DFT results

rVV10 predicts that ZrW3S6Te2 (Imm2, No. 44) (under uniaxial strain of +2% in the [001] direction) has a volume of 21.9 Å³ per atom.
SevenNet-0 (machine-learned potential) predicts that La2NiSn (Pnma) (remark: doubtful: it relaxed to a cell whose proportions differ from the given one's by over 8%) has a volume of 28.3 Å³ per atom.
GGA-PBEsol gives MnTe2 (Pnnm) a volume of 21.2 Å³ per atom. Experimentally, MnTe2 (Pa-3) has a volume of 27.89 Å³/atom (diffraction).
GGA-PBEsol gives Ga6InP4Sb3 (Cm, No. 8) (under uniaxial strain of +1.5% in the [010] direction) a volume of 24.2 Å³ per atom.